{"compound": "Pt₃SeS₅", "space_group": "P3m1, #156", "system": "(0001)-plane biaxial strain: +3%", "method": "rev-vdW-DF2", "cell length a [angstrom]": 3.725, "lattice parameter c [angstrom]": 13.97, "theoretical density [g/cc]": 8.158, "average nearest-neighbor distance ⟨dNN⟩ [angstrom]": 2.449, "shortest Pt nearest-neighbour distance [angstrom]": 2.438, "longest Pt bond length in the first coordination shell [angstrom]": 2.512}
{"compound": "SrCaTa₂O₆", "space_group": "Imm2, #44", "system": "(001)-plane biaxial strain: -3.6%", "method": "r2SCAN", "cell length a [angstrom]": 5.451, "lattice constant b [angstrom]": 7.663, "lattice parameter c [angstrom]": 5.860, "theoretical density [g/cc]": 7.947, "average nearest-neighbor distance ⟨dNN⟩ [angstrom]": 2.095, "shortest Sr nearest-neighbour distance [angstrom]": 2.498}
{"compound": "Sn3GeSi2N8", "space_group": "Pm", "method": "PBE", "cell length a [angstrom]": 8.334, "lattice constant b [angstrom]": 3.207, "lattice parameter c [angstrom]": 8.391, "theoretical density [g/cc]": 5.053, "average nearest-neighbor distance ⟨dNN⟩ [angstrom]": 1.853, "angle between the a and c axes of the conventional cell [deg]": 119.0}
{"compound": "KO₃Cl", "space_group": "Pnma, #62", "method": "PBEsol", "cell length a [angstrom]": 13.33, "lattice constant b [angstrom]": 5.599, "lattice parameter c [angstrom]": 4.626, "theoretical density [g/cc]": 2.358, "average nearest-neighbor distance ⟨dNN⟩ [angstrom]": 1.758, "experiment": "a = 13.368, b = 5.582, c = 4.65 Å (296 K, diffraction, on the paper's own axes); KO3Cl (monoclinic, P21/m): density 2.32 g/cm³ (specific gravity)"}
{"compound": "BaPbZr₂O₆", "space_group": "Amm2, #38", "system": "(001)-plane biaxial strain: +3%", "method": "PBEsol", "cell length a [angstrom]": 8.576, "lattice constant b [angstrom]": 6.064, "lattice parameter c [angstrom]": 5.822, "theoretical density [g/cc]": 6.833, "average nearest-neighbor distance ⟨dNN⟩ [angstrom]": 2.185, "shortest Zr nearest-neighbour distance [angstrom]": 2.059}
{"compound": "Ti₄Ni₄GeSi₃", "space_group": "Pm, #6", "system": "external pressure of 8 GPa", "method": "PBEsol", "cell length a [angstrom]": 6.029, "lattice constant b [angstrom]": 3.595, "lattice parameter c [angstrom]": 6.905, "theoretical density [g/cc]": 6.470, "average nearest-neighbor distance ⟨dNN⟩ [angstrom]": 2.355, "shortest Ge nearest-neighbour distance [angstrom]": 2.312}
{"compound": "WMoSTe3", "space_group": "Imm2", "system": "-2% biaxial strain in the (010) plane", "method": "rev-vdW-DF2", "cell length a [angstrom]": 3.383, "lattice constant b [angstrom]": 28.02, "lattice parameter c [angstrom]": 5.856, "theoretical density [g/cc]": 8.312, "average nearest-neighbor distance ⟨dNN⟩ [angstrom]": 2.620, "shortest W nearest-neighbour distance [angstrom]": 2.718}
{"compound": "L11 NiCu", "method": "PBE", "cell length a [angstrom]": 2.515, "lattice parameter c [angstrom]": 12.41, "theoretical density [g/cc]": 8.956, "average nearest-neighbor distance ⟨dNN⟩ [angstrom]": 2.515}
{"compound": "Rb₂Ni₂Nb₄O₁₃", "space_group": "C2/m, #12", "method": "PBE+U", "cell length a [angstrom]": 16.16, "lattice constant b [angstrom]": 3.982, "lattice parameter c [angstrom]": 9.616, "angle between the a and c axes of the conventional cell [deg]": 99.70}
{"compound": "Y₂Sc₃N₅", "space_group": "R3̄m, #166", "system": "(0001)-plane biaxial strain: -3%", "method": "PBE", "cell length a [angstrom]": 3.210, "lattice parameter c [angstrom]": 41.04, "theoretical density [g/cc]": 5.205, "average nearest-neighbor distance ⟨dNN⟩ [angstrom]": 2.294, "shortest N nearest-neighbour distance [angstrom]": 2.264, "longest N bond length in the first coordination shell [angstrom]": 2.365}
{"compound": "Be4Se3S", "space_group": "P-43m", "method": "PBE", "cell length a [angstrom]": 5.105, "theoretical density [g/cc]": 3.807, "average nearest-neighbor distance ⟨dNN⟩ [angstrom]": 2.179, "shortest S nearest-neighbour distance [angstrom]": 2.147, "longest S bond length in the first coordination shell [angstrom]": 2.147}
{"compound": "Hf₂V", "space_group": "P3̄m1, #164", "method": "PBE", "cell length a [angstrom]": 3.143, "lattice parameter c [angstrom]": 13.80, "theoretical density [g/cc]": 11.47, "average nearest-neighbor distance ⟨dNN⟩ [angstrom]": 2.802, "shortest Hf nearest-neighbour distance [angstrom]": 2.847, "longest Hf bond length in the first coordination shell [angstrom]": 3.188}
{"compound": "ZrGe₂SiO₈", "space_group": "C2, #5", "system": "(001)-plane biaxial strain: +1.5%", "method": "PBEsol", "cell length a [angstrom]": 7.516, "lattice constant b [angstrom]": 7.458, "lattice parameter c [angstrom]": 7.469, "theoretical density [g/cc]": 3.114, "average nearest-neighbor distance ⟨dNN⟩ [angstrom]": 1.713, "shortest Ge nearest-neighbour distance [angstrom]": 1.737}
{"compound": "ScAl₃N₄", "space_group": "Cm, #8", "method": "PBEsol", "cell length a [angstrom]": 11.54, "lattice constant b [angstrom]": 3.209, "lattice parameter c [angstrom]": 5.605, "theoretical density [g/cc]": 3.329, "average nearest-neighbor distance ⟨dNN⟩ [angstrom]": 1.912, "angle between the a and c axes of the conventional cell [deg]": 119.0}
{"compound": "ThAl₂", "space_group": "P6/mmm, #191", "system": "uniaxial [0001] strain of -1.2%", "method": "r2SCAN", "cell length a [angstrom]": 4.417, "lattice parameter c [angstrom]": 4.140, "theoretical density [g/cc]": 6.790, "average nearest-neighbor distance ⟨dNN⟩ [angstrom]": 2.795, "shortest Al nearest-neighbour distance [angstrom]": 2.550, "longest Al bond length in the first coordination shell [angstrom]": 2.550, "experiment": "unstrained ThAl2 (C32, P6/mmm): a = 4.412, c = 4.173 Å; unstrained ThAl2 (P6/mmm): density 6.822 g/cm³ (X-ray density)"}
{"compound": "Fe₃CoNi₈", "space_group": "Pmmm, #47", "system": "(001)-plane biaxial strain: -1.2%", "method": "PBEsol", "cell length a [angstrom]": 3.432, "lattice constant b [angstrom]": 3.471, "lattice parameter c [angstrom]": 10.56, "theoretical density [g/cc]": 9.189, "average nearest-neighbor distance ⟨dNN⟩ [angstrom]": 2.441, "shortest Co nearest-neighbour distance [angstrom]": 2.441}
{"compound": "RbCaBr₂I", "space_group": "Pmma, #51", "system": "uniaxial [001] strain of -2.4%", "method": "PBE", "cell length a [angstrom]": 8.570, "lattice constant b [angstrom]": 5.716, "lattice parameter c [angstrom]": 8.290, "theoretical density [g/cc]": 3.372, "average nearest-neighbor distance ⟨dNN⟩ [angstrom]": 3.076, "shortest Rb nearest-neighbour distance [angstrom]": 3.689}
{"compound": "W2Se3S", "system": "sheet", "method": "PBE", "cell length a [angstrom]": 3.285, "lattice constant b [angstrom]": 5.686, "average nearest-neighbor distance ⟨dNN⟩ [angstrom]": 2.483, "thickness t measured between outermost atomic centres [angstrom]": 3.410}
{"compound": "ZrMoN₂", "space_group": "P6̄m2, #187", "system": "(0001)-plane biaxial strain: +2%", "method": "PBEsol", "cell length a [angstrom]": 2.996, "lattice parameter c [angstrom]": 5.758, "theoretical density [g/cc]": 7.981, "average nearest-neighbor distance ⟨dNN⟩ [angstrom]": 2.210, "shortest Zr nearest-neighbour distance [angstrom]": 2.339, "longest Zr bond length in the first coordination shell [angstrom]": 2.339}
{"compound": "TaW2", "space_group": "Fmmm", "method": "PBE", "cell length a [angstrom]": 3.216, "lattice constant b [angstrom]": 4.574, "lattice parameter c [angstrom]": 13.63, "theoretical density [g/cc]": 18.18, "average nearest-neighbor distance ⟨dNN⟩ [angstrom]": 2.750, "shortest W nearest-neighbour distance [angstrom]": 2.728}
{"compound": "ScTaPd₆", "space_group": "P4/mmm, #123", "method": "PBEsol", "cell length a [angstrom]": 3.923, "lattice parameter c [angstrom]": 7.863, "theoretical density [g/cc]": 11.86, "average nearest-neighbor distance ⟨dNN⟩ [angstrom]": 2.747, "shortest Sc nearest-neighbour distance [angstrom]": 2.774, "longest Sc bond length in the first coordination shell [angstrom]": 2.816}
{"compound": "Ga₂AlAs₃", "space_group": "Imm2, #44", "system": "(001)-plane biaxial strain: -1%", "method": "PBEsol", "cell length a [angstrom]": 3.973, "lattice constant b [angstrom]": 11.91, "lattice parameter c [angstrom]": 5.714, "theoretical density [g/cc]": 4.806, "average nearest-neighbor distance ⟨dNN⟩ [angstrom]": 2.444, "shortest Al nearest-neighbour distance [angstrom]": 2.447}
{"compound": "LaYCr₂O₆", "space_group": "R3, #146", "system": "uniaxial [0001] strain of +1%", "method": "PBE", "cell length a [angstrom]": 5.506, "lattice parameter c [angstrom]": 13.24, "theoretical density [g/cc]": 6.133, "average nearest-neighbor distance ⟨dNN⟩ [angstrom]": 2.048, "shortest Cr nearest-neighbour distance [angstrom]": 1.975, "longest Cr bond length in the first coordination shell [angstrom]": 2.002}
{"compound": "Ta₃W₂Cr₃N₄", "space_group": "P4mm, #99", "system": "external pressure of 4 GPa", "method": "PBE", "cell length a [angstrom]": 3.014, "lattice parameter c [angstrom]": 14.92, "theoretical density [g/cc]": 13.75, "average nearest-neighbor distance ⟨dNN⟩ [angstrom]": 2.103, "shortest N nearest-neighbour distance [angstrom]": 1.993, "longest N bond length in the first coordination shell [angstrom]": 2.295}